At the r2SCAN meta-GGA level, rhombohedral F2HLi (space group R-3m) shows a volume of 8.3 Å³ per atom. At the r2SCAN+rVV10 level, Sr2Bi2Te5 (space group P-3m1) (at 600 K) shows a median mean free path of heat carriers of 10 nm, a median vg of heat-carrying phonons of 1.3 km s⁻¹ and a median τph (heat carriers) of 6.8 ps. According to HSE06 with spin–orbit coupling, p-type conduction in monoclinic BaF8Y2 (space group C2/m) (remark: The holes are so heavy that they may hop rather than move in bands, which the calculation assumes) has a peak τ-scaled power factor σS²/τ at 300 K of 5.4 ×10¹⁰ W/(m K² s), a peak τ-scaled power factor σS²/τ at 600 K of 4.8 ×10¹⁰ W/(m K² s) and a peak τ-scaled power factor σS²/τ at 900 K of 5.6 ×10¹⁰ W/(m K² s). At the DFT (PBEsol) level, rock-salt NpP shows a majority-spin plasma energy of 1.5 eV, a majority-spin electronic density of states N_↑(EF) of 4.22 per eV per atom, a majority-spin electron–phonon coupling constant λ of 0.39, a λtr (majority spin) of 0.35, an ωp for minority-spin electrons of 2.8 eV and a Fermi-level DOS of minority-spin electrons of 0.20 per eV per atom. Experimentally, Ga2Ru (Fddd) has a Debye temperature of 450 K (orthorhombic TiSi2 type, ceramic, from elastic constants, ultrasonic pulse echo). At the r2SCAN meta-GGA level, orthorhombic Ga2Ru (space group Fddd) shows a mean phonon frequency of 181 1/cm, a Debye temperature from the mean phonon frequency of 347 K, a max. phononic bandgap width of 0 1/cm, a ZPE of 33.6 meV/atom and a specific heat at constant volume at 298 K of 0.291 J/(g K). At the r2SCAN meta-GGA level, InAlMoO6 (space group P42nm) shows a root-mean-square displacement of In along one axis at 0 K of 0.033 Å, a root-mean-square displacement of Al along one axis at 0 K of 0.045 Å, a root-mean-square displacement of Mo along one axis at 0 K of 0.030 Å and a root-mean-square displacement of O along one axis at 0 K of 0.053 Å. At the r2SCAN meta-GGA level, rhombohedral O12Tm6U (space group R-3) (T = 300 K) shows a κL,a of 4.6 W m-1 K-1, a κL along b of 4.6 W m-1 K-1 and a lattice part of the thermal conductivity along c of 6.5 W m-1 K-1. At the r2SCAN+rVV10 level, hexagonal MgRb6S4 (space group P63mc) (T = 300 K) shows a phonon thermal conductivity of 0.92 W m-1 K-1, a lattice contribution to thermal conductivity in the isotopically pure limit of 0.92 W m-1 K-1, a lattice thermal conductivity κL for 100 nm grains of 0.66 W m-1 K-1, a phonon thermal diffusivity of 0.76 mm²/s, a constant-volume volumetric heat capacity ρc_v of 1.21 MJ/(m³ K) and a heat-capacity-weighted mean anharmonic linewidth relative to frequency (%) of 3.8. At the r2SCAN meta-GGA level, triclinic Na2Zn(SeO4)2·2H2O (space group P-1) shows an energy above the ground-state hull of 0.0 meV/atom, a crystal binding energy relative to isolated atoms of 3.67 eV/atom and a D_calc of 3.52 g/cm^3. According to r2SCAN meta-GGA, monoclinic Cr2S4V (space group Cm) (T = 600 K) has an upper cut-off frequency enclosing 50% of the integrated spectral thermal conductivity κ(ω) for 100 nm grains of 91 1/cm and an upper cut-off frequency enclosing 90% of the integrated spectral thermal conductivity κ(ω) for 100 nm grains of 175 1/cm. According to r2SCAN meta-GGA, orthorhombic Gd7LuO12 (space group I212121) (T = 300 K) has an upper cut-off frequency enclosing 50% of the integrated spectral thermal conductivity κ(ω) for 100 nm grains of 63 1/cm and an upper cut-off frequency enclosing 90% of the integrated spectral thermal conductivity κ(ω) for 100 nm grains of 138 1/cm. According to r2SCAN meta-GGA, orthorhombic CuLaO3 (space group Ama2) (remark: without LO-TO splitting) has a maximum zone-center phonon frequency (no LO-TO splitting) of 663 1/cm.